Simulation summary

crystal & symmetry & case & functional & remark & calculated smallest direct gap [eV] & experimental value \\
\hline
hexagonal B$_2$NAs & P$\bar{6}$m2 & - & HSE06@PBE & - & 0.783 & - \\
GeSSe & - & ultrathin sheet & HSEsol & doubtful: the step to a band edge, which was taken from another method's bands, may not hold here & 1.373 & - \\
wurtzite ZnS & P63mc & - & GW (G0W0 from PBEsol) & - & 3.400 & band gap = 3.91 eV (2H, 2 K, gap at Gamma) \\
hexagonal Ga$_2$B$_2$N$_3$As & P$\bar{6}$m2 & - & DFT-LDA & - & 0.641 & - \\
Mg₄TeSSe₂ & Pm & - & AM05 & - & 1.904 & - \\
rhombohedral Cs$_2$O (cesium oxide) & R$\bar{3}$m & uniaxially strained by -1.5% along [1$\bar{1}$00] & DFT-LDA & - & 0.884 & unstrained Cs2O (R-3m): smallest direct gap = 2.2 eV (powder, 4.2 K, optical absorption) \\
orthorhombic Ba$_2$ScTaO$_6$ & Pmm2 & uniaxially strained by +3% along [100] & r²SCAN & - & 1.714 & unstrained Ba2ScTaO6 (Fm-3m): band gap = 4.66 eV (powder, diffuse reflectance) \\
cubic perovskite lanthanum scandate & - & - & HSE & - & 4.205 & LaScO3 (Pnma): band gap = 6.0 eV (onset of optical conductivity) \\